First-principles data

Na2CdCl4 (space group Pbam) by HSE06@PBE -> calculated width of the largest electronic gap close to E_F 5.056 eV, calculated energy gap between occupied and unoccupied states 5.056 eV
MgCd4ZnSe6 (space group Cm), neutral vacant Cd site (VCd) (site 4 of 4), 36-site supercell by HSEsol -> calculated width of the largest electronic gap close to E_F 1.435 eV, highest spin magnetic moment among all atomic sites 0.269 μB
rock-salt rubidium bromide, neutral vacant Br site (VBr), 32-site supercell by optB88-vdW (remark: doubtful: the moment doesn't fit the electron count, so bands are partly filled on this k-mesh) -> calculated width of the largest electronic gap close to E_F 3.640 eV, calculated energy gap between occupied and unoccupied states 0.000 eV; vs experiment: undoped RbBr (NaCl structure, Fm-3m): band gap = 7.2 eV
GaAl2N3 (space group Cmc2_1), neutral vacant N site (VN) (site 3 of 3), 48-site supercell by HSE06@PBE -> calculated width of the largest electronic gap close to E_F 2.724 eV, calculated energy gap between occupied and unoccupied states 1.141 eV, net spin magnetic moment per cell 1 μB, highest spin magnetic moment among all atomic sites 0.061 μB; vs experiment: GaAl2N3 (alloy, P63mc): band gap = 4.87 eV (film, optical transmittance and reflectance)
hausmannite (manganese(II,III) oxide) by HSE06 (remark: not the ground state) -> calculated width of the largest electronic gap close to E_F 2.359 eV, calculated energy gap between occupied and unoccupied states 2.359 eV, highest spin magnetic moment among all atomic sites 4.061 μB; vs experiment: ordered moment = 4.34 μB (hausmannite, for Mn, 4.7 K, tetrahedral A site)
zinc-blende cadmium selenide (space group F-43m), neutral vacant Se site (VSe), 32-site supercell by HSE06@PBE -> calculated width of the largest electronic gap close to E_F 2.231 eV, calculated energy gap between occupied and unoccupied states 2.231 eV; vs experiment: undoped CdSe (sphalerite, F-43m): band gap = 1.7 eV (300 K, direct)
WMoSSe3 (space group P3m1) by r²SCAN+rVV10 -> calculated width of the largest electronic gap close to E_F 0.805 eV, calculated energy gap between occupied and unoccupied states 0.805 eV
AlGa2As3 (space group Cm), neutral Ga on the Al site (GaAl), 36-site supercell by LDA -> calculated width of the largest electronic gap close to E_F 0.666 eV, calculated energy gap between occupied and unoccupied states 0.666 eV
InGa3As4 (space group P-43m), Zn substituting for Ga, 1 in 12 by r²SCAN -> calculated width of the largest electronic gap close to E_F 0.610 eV, calculated energy gap between occupied and unoccupied states 0.000 eV; vs experiment: In0.25Ga0.75As (alloy, F-43m): band gap = 1.18 eV (film, strained on GaAs, optical measurement)
CaSeS (space group Cc) by HSE06@PBE -> calculated width of the largest electronic gap close to E_F 1.527 eV, calculated energy gap between occupied and unoccupied states 1.527 eV
ordered Ga0.5Al0.5P0.5As0.5 (space group P3m1), Ge dopant on an As site (GeAs), site fraction 1/9 by GGA-PBEsol -> calculated width of the largest electronic gap close to E_F 0.790 eV, calculated energy gap between occupied and unoccupied states 0.000 eV
Hg2SO4 (mercurous sulfate) (space group P2/c) by HSE06@PBE -> calculated width of the largest electronic gap close to E_F 3.024 eV, calculated energy gap between occupied and unoccupied states 3.024 eV
InAlPSb (space group Pmm2), neutral Sb-on-Al antisite, 32-atom cell by LDA -> calculated width of the largest electronic gap close to E_F 0.230 eV, calculated energy gap between occupied and unoccupied states 0.230 eV
K2PtCl6-type rubidium hexachlorotitanate by GGA-PBE -> calculated width of the largest electronic gap close to E_F 2.170 eV, calculated energy gap between occupied and unoccupied states 2.170 eV
galena (lead sulfide), P dopant on a S site (PS), site fraction 1/16 by GGA-PBE -> calculated width of the largest electronic gap close to E_F 0.278 eV, calculated energy gap between occupied and unoccupied states 0.000 eV; vs experiment: undoped PbS (NaCl type, Fm-3m): band gap = 0.42 eV
Ga2AlP2As (space group P3m1) by rSCAN -> calculated width of the largest electronic gap close to E_F 1.865 eV, calculated energy gap between occupied and unoccupied states 1.865 eV
ScInAl4N6 (space group Cm), Sn substituting for Al (site 2 of 2), 1 in 12 by GGA-PBEsol -> calculated width of the largest electronic gap close to E_F 2.490 eV, calculated energy gap between occupied and unoccupied states 0.000 eV
ordered Hf0.5Zr0.5O2 (space group Pc) by PBE0 -> calculated width of the largest electronic gap close to E_F 6.135 eV, calculated energy gap between occupied and unoccupied states 6.135 eV
γ-lithium aluminate, neutral vacant Al site (VAl), 32-site supercell by HSE03 -> calculated width of the largest electronic gap close to E_F 3.972 eV, calculated energy gap between occupied and unoccupied states 0.977 eV, net spin magnetic moment per cell 3 μB, highest spin magnetic moment among all atomic sites 0.585 μB
SrPbTi2O6 (space group Pmm2) by HSEsol -> calculated width of the largest electronic gap close to E_F 3.292 eV, calculated energy gap between occupied and unoccupied states 3.292 eV; vs experiment: Pb0.5Sr0.5TiO3 (alloy): optical gap = 3.55 eV (film)
CuAu-ordered In0.5Al0.5As, biaxially strained by +2% in the (001) plane by PBE+D3 -> calculated width of the largest electronic gap close to E_F 0.419 eV, calculated energy gap between occupied and unoccupied states 0.419 eV
MgZn2O3 (space group P3m1) by mBJ -> calculated width of the largest electronic gap close to E_F 3.049 eV, calculated energy gap between occupied and unoccupied states 3.049 eV; vs experiment: MgZn2O3 (alloy, P63mc): band gap = 3.99 eV (film, optical transmission)
Ga3AsN2 (space group Cmc2_1) by GGA-PBEsol -> calculated width of the largest electronic gap close to E_F 1.284 eV, calculated energy gap between occupied and unoccupied states 1.284 eV
ilmenite-type LiNbO3 (space group R-3), Na substituting for Li, 1 in 8 by GGA-PBE -> calculated width of the largest electronic gap close to E_F 3.966 eV, calculated energy gap between occupied and unoccupied states 3.966 eV; vs experiment: undoped LiNbO3 (R3c): optical gap = 3.8 eV (optical absorption)
cubic SrTiO3 (space group Pm-3m), Ni substituting for Ti, 1 in 8 by RPBE (remark: doubtful: the k-points may have missed a band edge, or a crossing of bands) -> calculated width of the largest electronic gap close to E_F 0.702 eV; vs experiment: undoped SrTiO3 (Pm-3m): band gap = 3.2 eV (298 K)
ZrSi5N8 (space group I-4) by HSE06@PBE -> calculated width of the largest electronic gap close to E_F 4.633 eV, calculated energy gap between occupied and unoccupied states 4.633 eV
ordered WS1.5Se0.5 (space group P-3m1), Sb dopant on a Se site (SbSe), site fraction 1/6 by PBE+D3(BJ) (remark: doubtful: the moment doesn't fit the electron count, so bands are partly filled on this k-mesh) -> calculated width of the largest electronic gap close to E_F 0.637 eV, calculated energy gap between occupied and unoccupied states 0.000 eV
HfSiO4 (hafnium silicate) (space group I-4m2), neutral Si on the Hf site (SiHf), (001) biaxial strain ε = +1% (indexed on the ordered crystal's axes), 24 atoms per cell by r²SCAN -> calculated width of the largest electronic gap close to E_F 5.138 eV, calculated energy gap between occupied and unoccupied states 5.138 eV; vs experiment: undoped HfSiO4 (amorphous): band gap = 6.0 eV
Al3B5N8 (space group Cm), S dopant on a N site (SN) (site 4 of 6), site fraction 1/16 by optB86b-vdW -> calculated width of the largest electronic gap close to E_F 0.676 eV, calculated energy gap between occupied and unoccupied states 0.158 eV
Ruddlesden–Popper Sr3Ti2O7 (space group I4/mmm), neutral vacant Sr site (VSr) (12-fold site), 24-site supercell by PBEsol+U (remark: doubtful: the moment doesn't fit the electron count, so bands are partly filled on this k-mesh) -> calculated width of the largest electronic gap close to E_F 2.050 eV, calculated energy gap between occupied and unoccupied states 0.000 eV; vs experiment: undoped Sr3Ti2O7 (I4/mmm): band gap = 3.44 eV (powder, 295 K, diffuse reflectance)
ordered Mg0.5Zn0.5O (space group R-3m), neutral vacant Mg site (VMg), +2.4% equibiaxial strain in (0001) ∥ cubic {111}, supercell size: 28 atoms by LAK -> calculated width of the largest electronic gap close to E_F 3.369 eV, calculated energy gap between occupied and unoccupied states 0.000 eV; vs experiment: Mg0.5Zn0.5O (alloy, P63mc): band gap = 4.5 eV (film)
ordered Ge1.5Si1.5N4 (space group P-6) by GGA-PBEsol -> calculated width of the largest electronic gap close to E_F 3.188 eV, calculated energy gap between occupied and unoccupied states 3.188 eV